Simulation summary

Au3La [P63/mmc] by DFT-r2SCAN => G-modulus 23.8 GPa, elastic modulus 65.3 GPa, Poisson's coefficient ν 0.37, density 13.3 g/cm3, bulk modulus B 77.0 GPa, A^U 1.1
Fe2MoV [P4/mmm] by DFT-r2SCAN => plasma energy ħω_p 4.82 eV, rms band velocity at the Fermi level 4.46 ×10⁵ m/s, interconnect figure of merit ρλ 10.4 ×10⁻¹⁶ Ω m², lowest Drude plasma frequency 4.36 eV, maximum plasma energy ħω_p 5.04 eV, product of resistivity and electron mean free path along the most favourable axis 9.63 ×10⁻¹⁶ Ω m²
Co5Fe [P-3m1] by DFT-r2SCAN => volume-specific absorption cross-section σ_abs/V of a small sphere in H₂O (400–700 nm) 16 μm²/μm³, volume-specific absorption cross-section σ_abs/V of a small sphere in H₂O (700–1350 nm) 4.8 μm²/μm³
KTlZrF6 [P-31c] by DFT-r2SCAN => K 3p electron count per atom (filled states) 6.0, normalized first moment of the occupied K 3p projected density of states about the VBM -10.53 eV, Tl 6s electron count per atom (filled states) 1.9, normalized first moment of the occupied Tl 6s projected density of states about the VBM -1.43 eV, Tl 6p electron count per atom (filled states) 0.3, normalized first moment of the occupied Tl 6p projected density of states about the VBM -2.91 eV
Ru5Sc3Si2 [P4/mbm] by DFT-r2SCAN => maximum ρλ over the transport axes 20.5 ×10⁻¹⁶ Ω m²
BiRh2Zr2Sb [Pm] by DFT-r2SCAN => ⟨V_Bader⟩(Zr) 15.2 Å3, ⟨V_Bader⟩(Rh) 22.1 Å3, ⟨V_Bader⟩(Bi) 27.5 Å3, ⟨V_Bader⟩(Sb) 26.0 Å3
Na2Rb2SI2 [I4/mmm] by r2SCAN+rVV10 => electric field gradient (EFG) Vzz at rubidium nuclei -5.20 ×10²¹ V/m², electric field gradient asymmetry η at the rubidium nucleus 0.00, Rb NQCC (absolute value) 16.8 MHz, highest Rb NQR frequency 8.39 MHz, electric field gradient (EFG) Vzz at sodium nuclei -3.40 ×10²¹ V/m², electric field gradient asymmetry η at the sodium nucleus 0.00
Zn2Tl3NaF8 [P-3m1] by DFT-r2SCAN => volume per atom 17.1 A^3/atom
Al4FeY2Ge2 [I4/mmm] by DFT-r2SCAN => Y 4d electron count per atom (filled states) 2.3, occupied Y 4d band centre relative to EF -2.46 eV, Fe 3d electron count per atom (filled states) 7.2, occupied Fe 3d band centre relative to EF -1.71 eV, Al 3p electron count per atom (filled states) 2.1, occupied Al 3p band centre relative to EF -3.69 eV
LiBaNpF8 [I-4] by DFT-r2SCAN => ΔE to next VB (same spin) 0.23 eV, energy spacing ΔE between the α- and β-spin valence-band tops 1.79 eV
Sn7Zn2Ba3 [Cmmm] by DFT-r2SCAN => interband imaginary permittivity ε″ at 0.5 eV 79, interband imaginary permittivity ε″ at 0.75 eV 48, interband imaginary permittivity ε″ at 1 eV 44, interband imaginary permittivity ε″ at 1.25 eV 34, interband imaginary permittivity ε″ at 1.5 eV 24, interband imaginary permittivity ε″ at 2 eV 18
RhCo8Fe2 [C2/m] by DFT-r2SCAN => average Bader charge of Fe 0.22 e, average Bader charge of Co 0.00 e, average Bader charge of Rh -0.46 e
Mg4Sr3Ba2 [P-3m1] by DFT-r2SCAN => Fermi-level DOS projected onto Ba 5d orbitals (per eV per Ba atom) 1.27, Fermi-level DOS projected onto Sr 4d orbitals (per eV per Sr atom) 0.97
C8H24Br2N4 [P21/c] by r2SCAN+rVV10 => electron DOS mass mde 1.3 mₑ, effective density of states for electrons at room temperature 3.8e+19 per cm³, energy separation between the two lowest conduction bands 0.17 eV, effective mass (holes) 5.3 mₑ, hole density-of-states effective mass 6.4 mₑ, effective valence band density of states (300 K) 4.1e+20 per cm³
Ni2Al [C2/m] by DFT-r2SCAN => real dielectric function ε1(633 nm) -8.1, imaginary relative permittivity (2nk) at 633 nm 19
Zn9Cu2Mg [P6/mmm] by DFT-r2SCAN => heat of formation -0.05 eV per atom
CuAtO3(OH) [Pnma] by r2SCAN+U => heat of formation -0.70 eV per atom
Bi2SnIn [P4/mmm] by r2SCAN+rVV10 => Fermi-level density of states 0.54 per eV per atom
IrZrP [Pnma] by DFT-r2SCAN => Fermi-level density of states 0.13 per eV per atom
BiRbO3 [R-3] by DFT-r2SCAN => theoretical lowest direct bandgap 1.87 eV, theoretical band gap including spin-orbit coupling 1.72 eV
bismuth arsenate [I41/amd] by DFT-r2SCAN => volume per atom 14.2 A^3/atom [lab value: BiAsO4 (P21/c): volume = 13.35 Å³/atom (diffraction)]
Ba2Au4In3Sb [P-4m2] by DFT-r2SCAN => heat of formation -0.64 eV per atom
Ti2Ba3O7 [I4/mmm] by DFT-r2SCAN => in-plane electron effective mass m*ab 0.48 mₑ
Cu2AgO4 [I41/a] by DFT-r2SCAN => Fermi-level DOS projected onto Ag 4d orbitals (per eV per Ag atom) 0.62, Fermi-level DOS projected onto Cu 3d orbitals (per eV per Cu atom) 0.29, Fermi-level DOS projected onto O 2p orbitals (per eV per O atom) 0.42
CrMo2V [P4/mmm] by DFT-r2SCAN => λ_dip (reflectance) 420 nm, reflectance at the dip 57 %
AlPd9Mn2 [P4/mmm] by DFT-r2SCAN => average Bader charge of Mn 0.97 e, average Bader charge of Pd -0.41 e, average Bader charge of Al 1.77 e
InMg2NaF8 [Cmmm] by r2SCAN shifted to the HSE06 gap => refractive index at 589 nm for light polarized along a 1.41, index of refraction along b at a wavelength of 589 nm 1.40, refractive index at 589 nm for light polarized along c 1.42
AlTi3N [Cmcm] by DFT-r2SCAN => elastic stiffness constant C44 104 GPa, elastic stiffness constant C55 126 GPa, elastic stiffness constant C66 138 GPa
BiPd6Hf [P4/mmm] by DFT-r2SCAN => unscreened Drude plasma energy 3.22 eV, minimum unscreened ħω_p over polarizations 2.68 eV, solar absorptance of an opaque sample 42 %, T_lum (film thickness 10 nm) 14 %, width of the hyperbolic frequency range 0.00 eV, ⟨ε2^inter⟩ (800–2500 nm) 33
RbNa2CrF6 [P21/c] by r2SCAN+U => average spin moment per Cr atom including induced moments 3 μB
C18H21O6P [P1] by r2SCAN+rVV10 shifted to the HSE06 gap => direct absorption edge (α = 1 μm⁻¹) 5.01 eV, theoretical absorption onset energy minus bandgap 0.02 eV, direct absorption edge (α = 10 μm⁻¹) 5.02 eV, direct contribution to the absorption coefficient at 589 nm 0.00 per μm, photovoltaic efficiency limit of a 0.5 μm film from direct optical transitions 0.0 %
Pt3Cu4Au2 [C2/m] by DFT-r2SCAN => heat of formation -0.10 eV per atom